DFT results

formula; symmetry; theory; result; experimental value
HgCd3Cl8; R-3m; r2SCAN+rVV10; mean electron mass 0.50 m_e; -
InZr4SiC2; P-6m2; r²SCAN; "permittivity at 633 nm (ε1) 0.56; permittivity at 633 nm (ε2) 18"; -
Pt4TaHf; C2/m; r²SCAN; elastic constant (C46) -18.2 GPa; -
LaAgZn3; P63/mmc; r²SCAN; "reflectance (450 nm) 57 %; reflectance (550 nm) 61 %; reflectance (633 nm) 62 %; reflectance (650 nm) 63 %"; -
Rb3Tl3CuCl8; C2/m; r2SCAN+U+rVV10; "band centre from the valence band top (filled shells, Cu 3d) -3.75 eV; electrons per atom (filled shells, Cl 3p) 5.6; band centre from the valence band top (filled shells, Cl 3p) -1.73 eV"; -
Cu5ZnIn2; P4/mmm; r²SCAN; "colour CIELAB (L*) 78; colour CIELAB (a*) -3; colour CIELAB (b*) -5; colour CIELAB (C*) 6"; -
C8H8O2; P-1; r2SCAN+rVV10; "electron density of states mass 3.3 m_e; effective density of conduction states at 300 K 1.5e+20 per cm³; distance to the next conduction band 0.47 eV; hole mass 2.8 m_e; hole density of states mass 7.6 m_e; effective density of valence states at 300 K 5.2e+20 per cm³"; -
ordered Hf0.5Zr1.5Cu; P4mm; r²SCAN; "interband ε2 (3 eV) 13; interband ε2 (5 eV) 10"; -
LiScIn4S8; R3m; r²SCAN; "energy above hull 12 meV/atom; cohesive energy 3.90 eV/atom; density 4.07 g/cm³"; -
UMg2Rb3S6; C2/m; r2SCAN+rVV10 shifted to the HSE06 gap; "refractive index at long wavelengths 2.12; electronic permittivity 4.51; refractive index at 589 nm 2.21; birefringence at long wavelengths 0.075; birefringence at 589 nm 0.100; Abbe number 16"; -
PdMn3S6; R-3; r²SCAN; "mean Bader charge (Mn) 1.33 e; mean Bader charge (Pd) 0.45 e; mean Bader charge (S) -0.74 e"; -
PdHgRbF6; C2; r²SCAN; "nearest neighbours (Pd–F) 1.96 Å; nearest neighbours (Hg–F) 2.22 Å; nearest neighbours (Rb–F) 2.79 Å"; -
Ni3Fe; Imm2; r²SCAN; "resistivity times mean free path along worst axis 9.43 ×10⁻¹⁶ Ω m²; spin polarisation of current 60 %"; -
La8As3NTe4; R-3m; r2SCAN+rVV10; "quadrupole coupling size (N) 0.099 MHz; highest NQR line (N) 0.074 MHz"; -
TiIr; Amm2; r²SCAN; volume 14.9 Å³/atom; TiIr (P4/mmm): volume 15.21 Å³/atom (diffraction)
Ca2NaAtO6; P21/c; r²SCAN; "energy above hull 0.0 meV/atom; density 5.02 g/cm³; formation energy with spin-orbit coupling -1.747 eV/atom"; -